Calculated properties

monoclinic ordered GeSe0.375Te0.625 (space group Cm, #8), (001) biaxial strain, ε = -1.5% / DFT-PBEsol / cell volume per atom: 24.2 Å^3/atom
hexagonal WSbI (space group P-6m2, #187) / rev-vdW-DF2 / cell volume per atom: 24.2 Å^3/atom
tetragonal Mn4VSi2 (space group P42nm, #102) / DFT-PBE / cell volume per atom: 12.0 Å^3/atom
trigonal Al2Ga4N3P3 (space group P3m1, #156), at 3 GPa / DFT (LDA) / cell volume per atom: 14.7 Å^3/atom
trigonal Sn3TiS4Se4 (space group P3m1, #156), uniaxial strain ∥ [0001]: +2% / PBE+D3(BJ) / cell volume per atom: 23.5 Å^3/atom
rhombohedral ordered Ge0.3Si0.7 (space group R3m, #160), (010) biaxial strain, ε = -1.6% / PET-OMAD-S (machine-learned potential) / cell volume per atom: 20.3 Å^3/atom
PtAg3 (space group Pm-3m) / DFT-r2SCAN / cell volume per atom: 16.6 Å^3/atom
zinc-blende GaSb (space group F-43m) / DFT-PBE / cell volume per atom: 30.0 Å^3/atom
Janus SnSSe / PET-MAD-S 1.6+D3(BJ) (machine-learned potential) / cell volume per atom: 24.4 Å^3/atom
tetragonal Cu2ThGe2 (space group I4/mmm, #139) / DFT-PBEsol / cell volume per atom: 17.1 Å^3/atom
HgS (space group P63mc), started as P63mc (form 1) / DFT-r2SCAN / cell volume per atom: 26.2 Å^3/atom [measured: HgS (F-43m): volume = 25.05 Å³/atom (diffraction)]
tetragonal ZnAu2GeS4 (space group I-42m, #121) / DFT-PBEsol / cell volume per atom: 20.7 Å^3/atom